B2 TiAu in Pm-3m
functional: PW91
density of states within about 0.2 eV of the Fermi level: 1.280 states/eV per atom
spin polarisation near the Fermi level: 25.56 %
largest spin moment on one atom: 0.646 μB
lab value: TiAu (orthorhombic Pmma): ordered moment = 0.15 μB (for Ti, neutron diffraction)